Calculated properties

L10 NiCu, -0.5% uniaxial strain parallel to [110] by DFT (LDA) => mean magnitude of the group velocity on the Fermi surface 2.972 10⁵ m/s, total energy per atom referenced to zero strain 0.102 meV/atom, uniaxial stress (tension positive) -0.543 GPa
niobium nitride [I41md], ε_biax = -0.75% in the (001) plane by PBE0@PBE => theoretical direct band gap 1.851 eV
Li2CrF6 [P42/mnm], +1% uniaxial strain parallel to [001] by DFT (PBEsol) => largest local magnetic moment (spin contribution) 1.919 μB, total energy per atom referenced to zero strain 0.099 meV/atom, uniaxial stress (tension positive) 0.904 GPa
ScAlGa2N4 [Pm], +5.4% [001]/[100] shear strain by DFT (PBEsol) => total energy per atom referenced to zero strain 8.367 meV/atom, shear stress τ 4.169 GPa
MgZnSn2O6 [R3], pressure: 8 GPa by PBE+U => electron band mass 0.26 m_e
nickel(II) oxide [Fm-3m] by MACE-MPA-0 (machine-learned potential) (remark: not the ground state) => average volume per atom 10 Å^3/atom; vs observed: volume 9.08 Å³/atom (diffraction)
Fe2Pt3MnNi2 [Pmm2] by SevenNet-0 (machine-learned potential) (remark: not the ground state) => ΔHf -0.1 eV per atom
PtAl5 [P4/mmm], in the NiAl5 lattice by DFT (r2SCAN) => DOS near EF (about ±0.2 eV) 0.362 states/eV per atom
SiGe [R-3m], +3% uniaxial strain parallel to [11-20] by DFT (PBEsol) (remark: without LO-TO splitting) => highest-frequency Γ mode without LO–TO splitting 472 1/cm; vs observed: Si0.5Ge0.5 (diamond-type random alloy, Fd-3m): highest zone-centre phonon 490 cm⁻¹ (film, 300 K, Raman scattering)
Mg4ScNbO8 [I-4] by DFT (r2SCAN) => theoretical electronic band gap 4.0 eV
Ta4VN5 [P-6m2] by DFT (PBE) => DOS near EF (about ±0.2 eV) 0.065 states/eV per atom
Au [Fm-3m] by RPBE => DOS near EF (about ±0.2 eV) 0.295 states/eV per atom, mean magnitude of the group velocity on the Fermi surface 13.27 10⁵ m/s, shear modulus (VRH average) 16.30 GPa, isotropic Young's modulus in the Voigt–Reuss–Hill (VRH) scheme 46.81 GPa, elastic tensor component C11 135.0 GPa, elastic tensor component C12 115.2 GPa; vs observed: shear modulus 28 GPa (fcc, polycrystal), Young's modulus 78.5 GPa (fcc), C11 190 GPa, C12 157 GPa (fcc)
InScNP [P3m1] by PET-OMat-S (machine-learned potential) => shear modulus (VRH average) 29.45 GPa, isotropic Young's modulus in the Voigt–Reuss–Hill (VRH) scheme 79.44 GPa, elastic tensor component C11 138.5 GPa, elastic tensor component C12 71.51 GPa, elastic tensor component C13 59.85 GPa, elastic tensor component C33 130.2 GPa
Pt2PdNiSi4 [Pm], ε_biax = +1% in the (100) plane by MACE-MPA-0 (machine-learned potential) => total energy per atom referenced to zero strain 2.118 meV/atom, average in-plane stress (tensile positive) 2.336 GPa
WSe2 [P63/mmc], on the lattice of WS2 by rev-vdW-DF2 => lowest ω_opt(Γ) (< 0 if imaginary) 39.96 1/cm
cubic perovskite rubidium zinc fluoride [Pm-3m], +2% biaxial strain in (110), no Poisson relaxation by DFT (PBEsol) => total energy per atom referenced to zero strain 5.130 meV/atom
AlB3N4 [P3m1], -1% biaxial strain in the (11-20) plane by hybrid DFT (HSE06) => theoretical electronic band gap 4.9 eV
Ag3Pt [Pm-3m], in the Ag3In lattice by DFT (PBE) => mean NN distance 2.996 Å, mean bond length between the Pt site and its 12 nearest neighbours 2.996 Å
Mn3AuZn2 [Cmmm], -0.8% uniaxial strain parallel to [001] by DFT (PBEsol) => longest Au–neighbour distance in the first coordination sphere 2.744 Å, average transverse strain 0.416 %
cubic cesium lead fluoride by HSE06@PBE => theoretical electronic band gap 4.0 eV
MgZn4O5 [P63mc] by PBE+D3(BJ) (remark: doubtful: it includes the strain energy of another functional's geometry) => energy relative to the P3m1 ordering with 20% unlike pairs 0.106 meV/atom
Ba2SnTiO6 [Amm2], +1% uniaxial strain along [001] by rigid-ion Morse (force field) (remark: doubtful) => total energy per atom referenced to zero strain 0.973 meV/atom, uniaxial stress (tension positive) 2.307 GPa
Mg2AsI [R3m], +1.5% uniaxial strain parallel to [11-20] by MACE-MPA-0 (machine-learned potential) => total energy per atom referenced to zero strain 0.914 meV/atom, uniaxial stress (tension positive) 0.606 GPa
HfSeTe, 2D sheet, in the VSeTe lattice by MS2 => DOS near EF (about ±0.2 eV) 0.822 states/eV per atom
Cu2AlGaO4 [P-3m1] by DFT (PBEsol) => shear modulus (VRH average) 70.64 GPa, isotropic Young's modulus in the Voigt–Reuss–Hill (VRH) scheme 186.7 GPa, elastic tensor component C11 268.0 GPa, elastic tensor component C12 82.59 GPa, elastic tensor component C13 102.5 GPa
In3Ga2AlSb6 [Cm], ε_biax = -0.75% in the (001) plane by DFT (PBEsol) => longest Al–neighbour distance in the first coordination sphere 2.723 Å, strain perpendicular to the (001) plane 0.449 %
In2Ga2Al3Sb7 [I-4m2] by DFT (PBEsol) => average volume per atom 31 Å^3/atom
Ta3NbWMo3 [Cmm2], +1% biaxial strain in the (001) plane by DFT (PBE) => DOS near EF (about ±0.2 eV) 0.717 states/eV per atom, total energy per atom referenced to zero strain 2.957 meV/atom, average in-plane stress (tensile positive) 3.121 GPa
NbTiO4 [Pmn21] by DFT (r2SCAN) => mass density 5.092 g/cm^3, mean NN distance 1.970 Å, unit-cell parameter a 2.962 Å, b-axis length 9.497 Å, unit cell dimension c 4.748 Å, mean bond length between the Ti site and its 6 nearest neighbours 1.977 Å
TiMoN2 [P3m1], ε_biax = -2% in the (0001) plane by DFT (PBE) => net spin moment 0.0 Bohr magnetons per atom
Co5CuSn6 [P-3m1] by DFT (LDA) => ΔHf -0.1 eV per atom
monoclinic H2CdO2, uniaxial [100] strain of +2%, laterally clamped by DFT (LDA) => total energy per atom referenced to zero strain 0.794 meV/atom, uniaxial stress (tension positive) 1.890 GPa